Calculations on EuIn2SiGe [I4mm] with PBE (remark: doubtful) yield a density of states within about 0.2 eV of the Fermi level of 0.431 states/eV per atom and a spin polarisation near the Fermi level of 7.85 %.
With PBE, we obtain for Ge1 Hg1 Ir4 Mn2 [R-3m] (+3% biaxial strain in the (0001) plane, other dimensions held) a density of states within about 0.2 eV of the Fermi level of 0.622 states/eV per atom, a spin polarisation near the Fermi level of 82.48 %, a largest spin moment on one atom of 3.542 μB, an energy relative to the unstrained cell of 36.84 meV/atom and a mean in-plane stress, positive in tension of 12.07 GPa.
With rev-vdW-DF2, we obtain for C1 Pb1 Si1 Sn1 [R3m] (on the lattice of GeSiCSn) a density of states within about 0.2 eV of the Fermi level of 0.342 states/eV per atom and a mean Fermi velocity of 9.069 10⁵ m/s.
With PBEsol, we obtain for body-centered cubic Sn a density of states within about 0.2 eV of the Fermi level of 0.572 states/eV per atom, a mean Fermi velocity of 14.95 10⁵ m/s, an elastic constant C11 of 46.17 GPa, an elastic constant C12 of 59.72 GPa and an elastic constant C44 of 20.80 GPa.
With PW91, we obtain for Ga1 Li1 Te2 [R-3m] (on the lattice of InGaTe2) a density of states within about 0.2 eV of the Fermi level of 0.473 states/eV per atom and a mean Fermi velocity of 3.546 10⁵ m/s.
With r2SCAN, we obtain for SbAuPdSn [P3m1] a density of states within about 0.2 eV of the Fermi level of 0.381 states/eV per atom and a mean Fermi velocity of 8.940 10⁵ m/s.
With r2SCAN+rVV10, we obtain for ordered W0.5Mo0.5N [Imm2] (remark: doubtful: the average over energy may be far from the value at the Fermi level itself, and can even change the other way) a density of states within about 0.2 eV of the Fermi level of 0.417 states/eV per atom.
Calculations on delta-VN with PW91 yield a density of states within about 0.2 eV of the Fermi level of 0.873 states/eV per atom, a shear modulus (Hill average) of 162.0 GPa, a Young's modulus (Hill average) of 415.6 GPa, an elastic constant C11 of 616.0 GPa, an elastic constant C12 of 170.2 GPa and an elastic constant C44 of 130.6 GPa. Experiment gives it a shear modulus of 142 GPa (NaCl type) and a Young's modulus of 380 GPa (cubic, 298 K). Experiment gives VN (Fm-3m) a C11 of 533 GPa (film, line-focus acoustic microscopy). Experiment gives VN (cubic, Fm-3m) a C12 of 121 GPa (epitaxial single-crystal film on MgO(001), 1.2 um thick, SAW velocity directional variation) and a C44 of 132 GPa (epitaxial single-crystal film on MgO(001), 2.6 um thick, SAW velocity directional variation).
With optB88-vdW, we obtain for Re2Se3Te [P3m1] a density of states within about 0.2 eV of the Fermi level of 0.847 states/eV per atom, a spin polarisation near the Fermi level of 6.90 % and a largest spin moment on one atom of 0.167 μB.
Calculations on Al2 C2 Nb3 Ti1 [P3m1] (+2.4% biaxial strain in the (0001) plane) with r2SCAN yield a density of states within about 0.2 eV of the Fermi level of 0.426 states/eV per atom.
With WC, we obtain for beta-SrSi2 [I41/amd] a density of states within about 0.2 eV of the Fermi level of 0.311 states/eV per atom.
Calculations on Br3 Ru1 [P63/mcm] (-2.4% biaxial strain in the (0001) plane) with r2SCAN+D3(BJ) yield a density of states within about 0.2 eV of the Fermi level of 0.687 states/eV per atom, an energy relative to the unstrained cell of 4.336 meV/atom and a mean in-plane stress, positive in tension of -1.048 GPa.
With LDA, we obtain for Ti [P6/mmm] a density of states within about 0.2 eV of the Fermi level of 0.976 states/eV per atom, a mean Fermi velocity of 2.453 10⁵ m/s, a shear modulus (Hill average) of 60.48 GPa, a Young's modulus (Hill average) of 156.6 GPa, an elastic constant C11 of 207.6 GPa and an elastic constant C12 of 99.17 GPa. As measured, Ti (P6/mmm) has a shear modulus of 60 GPa (polycrystal, resonant ultrasound), a Young's modulus of 152 GPa (polycrystal, resonant ultrasound), a C11 of 178.9 GPa (300 K, measured polycrystal stiffness) and a C12 of 90.2 GPa (300 K, measured polycrystal stiffness).
Calculations on B11 TiCu (at 4 GPa) with PBE yield a density of states within about 0.2 eV of the Fermi level of 0.602 states/eV per atom and a mean Fermi velocity of 3.772 10⁵ m/s.
Calculations on TiSn2S3Se3 [Cm] with rev-vdW-DF2 yield a density of states within about 0.2 eV of the Fermi level of 0.240 states/eV per atom.
With PBEsol, we obtain for Li1 Pd2 Sb1 [Fm-3m] a density of states within about 0.2 eV of the Fermi level of 0.402 states/eV per atom and a mean Fermi velocity of 8.067 10⁵ m/s.
Calculations on PtAl5 [P4/mmm] (on the lattice of NiAl5) with r2SCAN yield a density of states within about 0.2 eV of the Fermi level of 0.362 states/eV per atom.
With r2SCAN, we obtain for ThOs2B2 [Fddd] a density of states within about 0.2 eV of the Fermi level of 0.281 states/eV per atom.
With PBE, we obtain for BaGe [Cmcm] (+1% uniaxial strain along [100]) a density of states within about 0.2 eV of the Fermi level of 0.329 states/eV per atom, a mean Fermi velocity of 3.559 10⁵ m/s, an energy relative to the unstrained cell of 0.474 meV/atom and a uniaxial stress, positive in tension of 0.504 GPa.
Calculations on Ta3Zr2C5 [I4/mmm] with PBEsol yield a density of states within about 0.2 eV of the Fermi level of 0.302 states/eV per atom.
With PBEsol, we obtain for Mo1 N2 Ti1 [R3m] a density of states within about 0.2 eV of the Fermi level of 0.544 states/eV per atom, a mean Fermi velocity of 2.403 10⁵ m/s, a Drude plasma energy (mean over directions) of 2.357 eV, a Drude plasma energy (in the basal plane) of 2.539 eV, a resistivity times mean free path, ρλ (mean over directions) of 27.61 10⁻¹⁶ Ω m² and a resistivity times mean free path, ρλ (in the basal plane) of 24.88 10⁻¹⁶ Ω m².
Calculations on B2 Co2 Fe1 Ni1 [Cm] with RPBE yield a density of states within about 0.2 eV of the Fermi level of 1.028 states/eV per atom, a spin polarisation near the Fermi level of -47.50 % and a largest spin moment on one atom of 1.985 μB.
Calculations on Al5 Cu2 Ir1 Ni2 [Cm] (+2% biaxial strain in the (001) plane, other dimensions held) with r2SCAN yield a density of states within about 0.2 eV of the Fermi level of 0.352 states/eV per atom.
With rSCAN, we obtain for Fe4 N1 [Pm-3m] (+0.5% uniaxial strain along [001]) a density of states within about 0.2 eV of the Fermi level of 0.585 states/eV per atom, a spin polarisation near the Fermi level of -69.08 % and a largest spin moment on one atom of 3.044 μB. When unstrained Fe4 N1 (Pm-3m) is measured, the ordered moment is 3 μB (for Fe, corner site, approximate).
With AM05, we obtain for C2 Hf2 N1 Nb1 [P3m1] a density of states within about 0.2 eV of the Fermi level of 0.265 states/eV per atom.
Calculations on Pt2Ge [P63/mmc] (on the lattice of Ni2Ge) with SCAN yield a density of states within about 0.2 eV of the Fermi level of 0.384 states/eV per atom.
Calculations on Al1 Co2 Ir1 Ti2 [Amm2] with PBE yield a density of states within about 0.2 eV of the Fermi level of 0.735 states/eV per atom.
Calculations on Al5 Cu1 W2 [P4/mmm] (-1.6% biaxial strain in the (110) plane) with SCAN (remark: doubtful) yield a density of states within about 0.2 eV of the Fermi level of 0.092 states/eV per atom.
Calculations on Ge1 Ir1 [Pnma] (+1% biaxial strain in the (001) plane, other dimensions held) with PBEsol yield a density of states within about 0.2 eV of the Fermi level of 0.561 states/eV per atom, an energy relative to the unstrained cell of 3.961 meV/atom and a mean in-plane stress, positive in tension of 4.382 GPa.
Calculations on C1 Si1 Sn1 [Cm] with PBEsol yield a density of states within about 0.2 eV of the Fermi level of 0.267 states/eV per atom.
With r2SCAN, we obtain for CaCu5-type LaNi5 a density of states within about 0.2 eV of the Fermi level of 0.729 states/eV per atom, a spin polarisation near the Fermi level of -57.02 % and a largest spin moment on one atom of 0.454 μB.
With r2SCAN, we obtain for Al1 C1 Hf1 W1 [P-6m2] (at 8 GPa) a density of states within about 0.2 eV of the Fermi level of 0.521 states/eV per atom.